Calculated properties

formula & symmetry & case & experiment & method & remark & result \\
\hline
AsGaPTl & R3m & - & - & PW91 & - & volume 26.1 A^3/atom \\
Mg2MnO6Ti & P4/mmm & - & - & PBEsol & not the ground state & density ρ 3.937 g/cm^3; mean NN distance 1.988 Å; lattice constant a 3.744 Å; c 7.445 Å; mean distance between the magnesium site and the 12 closest atoms 2.644 Å \\
LiPdIn2 & Fm-3m & - & - & PBEsol & - & volume 17.3 A^3/atom \\
CuAu-ordered GaInSb2 & - & -2.4% [100] uniaxial strain & - & MACE-MPA-0 (machine-learned potential) & - & volume 32.5 A^3/atom \\
N2ScY & P4/mmm & - & - & SevenNet-l3i5 (machine-learned potential) & - & elastic modulus C44 121.1 GPa \\
HfTi3N2 & Pmn21 & +2.4% biaxial strain in the (001) plane & - & WC & - & calculated band gap 0.00 eV \\
rock-salt CGe & - & (001)-plane biaxial strain: +3% & - & GFN1-xTB (tight binding) & - & lowest optical phonon frequency at Γ (imaginary shown as negative) -357.8 cm⁻¹ \\
Cu & Fm-3m & - & volume 11.81 Å³/atom (diffraction) & GFN1-xTB (tight binding) & - & volume 14.0 A^3/atom \\
Al2SeTe & P-6m2 & - & - & HSE06 & - & calculated band gap 1.52 eV \\
AlGa2InSb4 & P1 & - & - & r2SCAN & - & volume 30.5 A^3/atom \\
GeS6SiSn & P2 & - & - & PBE & - & conduction-band effective mass 0.21 m0 \\
AgAuHg2 & Fm-3m & - & - & PBE & - & near-Fermi-level density of states (DOS, window half-width ≈ 0.2 eV) 0.322 states/eV per atom; elastic modulus C11 69.33 GPa; elastic modulus C12 73.53 GPa; elastic modulus C44 17.76 GPa \\
GeN4Si2 & Cc & (001)-plane biaxial strain: -1% & - & PBEsol & doubtful & direction-averaged hole mass mh (harmonic mean) 1.314 m0; energy relative to the unstrained structure 3.769 meV/atom \\
Hf3Se8Zr & - & sheet, uniaxial strain of +6% parallel to the shortest primitive vector & - & HSE03 & - & ionization potential (IP) 6.04 eV \\
K2Mn4O9 & P42/m & - & - & PBE+U & - & lattice constant a 5.803 Å; c 14.20 Å \\
Mo2Se3Te & P3m1 & -0.75% [0001] uniaxial strain & Mo2Se3Te (alloy, P63/mmc): optical gap 1.42 eV (1 layer, photoluminescence peak) & LDA & - & calculated Eg^dir 1.079 eV \\
AgAlPtRu2 & I4mm & +1.5% [110] uniaxial strain & - & PBEsol & doubtful & energy relative to the unstrained structure 1.690 meV/atom \\
BeCl2 & Fm-3m & - & - & r2SCAN+D3(BJ) & - & energy relative to the Ibam phase 1128 meV/atom \\
GeHfO4 & I-4m2 & - & - & PBEsol & - & conduction-band effective mass 0.50 m0 \\
GePSbZn & I212121 & - & - & PBEsol & - & E_f -0.04 eV atom⁻¹ \\
B5Hf4Ti & Immm & - & - & LAK & - & near-Fermi-level density of states (DOS, window half-width ≈ 0.2 eV) 0.529 states/eV per atom \\
AlMo6Pt & P-4m2 & -1.5% [100] uniaxial strain & - & PBEsol & - & volume 15.0 A^3/atom \\
galena (PbS) & Fm-3m & - & volume 25.86 Å³/atom (120 K, diffraction) & rev-vdW-DF2 & - & volume 26.5 A^3/atom \\
Ag3O3Sb & I-43m & - & - & SevenNet-l3i5 (machine-learned potential) & - & volume 16.3 A^3/atom \\
BiCuNi3Sn2 & Cm & - & - & PET-OMat-S (machine-learned potential) & - & bulk modulus 96 GPa \\
B2 AuZn & Pm-3m & +4.5% shear strain between [001] and [110] & - & MACE-MPA-0 (machine-learned potential) & - & energy relative to the unstrained structure 4.250 meV/atom; τ_shear 1.885 GPa \\
MoS4W & - & sheet & - & HSE06@PBE & - & electron affinity χ 3.74 eV \\
GaMgInO4 & R3m & - & - & r2SCAN & - & volume 11.6 A^3/atom \\
PbSi7C4Ge4 & P3m1 & - & - & GFN1-xTB (tight binding) & - & near-Fermi-level density of states (DOS, window half-width ≈ 0.4 eV) 0.302 states/eV per atom \\
S4SnZr & P2/m & - & - & PET-OMAD-S+D3(BJ) (machine-learned potential) & - & lowest optical phonon frequency at Γ (imaginary shown as negative) 55.25 cm⁻¹ \\
Ge2Ni3PtSi2 & Pm & - & - & PET-OMat-S (machine-learned potential) & without LO-TO splitting & highest Γ-point phonon frequency 392 cm⁻¹ \\
AlGaIn2N4 & Cm & (100)-plane biaxial strain: +1%, cell clamped out of plane & - & PBEsol & - & conduction-band effective mass 0.10 m0 \\